TlLuS2 in R-3m was studied in DFT (r2SCAN), where its formation energy equals -1.68 eV per atom. Fe<sub>2</sub>SrSi<sub>2</sub> in I4/mmm was studied in DFT (PBE), where its formation energy equals -0.37 eV per atom. Mo<sub>3</sub>Nb<sub>2</sub>GdH<sub>4</sub> in P4/mmm was studied in DFT (r2SCAN), where its formation energy equals -0.26 eV per atom. FeCuRb<sub>2</sub>Cl<sub>6</sub> in C2/m was studied in r2SCAN+U+rVV10, where its formation energy equals -1.53 eV per atom. Within r2SCAN+U, V2O5 in Cc is found to have a formation energy of -2.28 eV per atom. In the lab, V2O5 (Pmmn) shows a formation enthalpy of -1556 kJ/mol (298 K). Within DFT (PBE), AlPt<sub>5</sub>Dy<sub>3</sub> in P-62m is found to have a formation energy of -1.20 eV per atom. cubic BiLi<sub>3</sub> was studied in DFT (r2SCAN), where its formation energy equals -0.62 eV per atom. Experiment gives BiLi3 (Fm-3m) a formation enthalpy of -230 kJ/mol, or -0.6 eV/atom (298 K, thermochemical tables). ilmenite-type SnMgO<sub>3</sub> was studied in PBE0, where its formation energy equals -2.14 eV per atom. Within HSEsol, 2H-CdI<sub>2</sub> is found to have a formation energy of -0.69 eV per atom. When CdI2 (P-3m1) is measured, the formation enthalpy is -48 kcal/mol (CdI2 type, 298 K). KBiZrS4 in P-1 was studied in r2SCAN+rVV10, where its formation energy equals -1.33 eV per atom. CuCa<sub>2</sub>O<sub>2</sub>Br<sub>2</sub> in I4/mmm was studied in DFT (r2SCAN), where its formation energy equals -2.17 eV per atom. Within DFT (PBE), Ni<sub>3</sub>W<sub>2</sub>NbB<sub>3</sub> in Amm2 is found to have a formation energy of -0.37 eV per atom.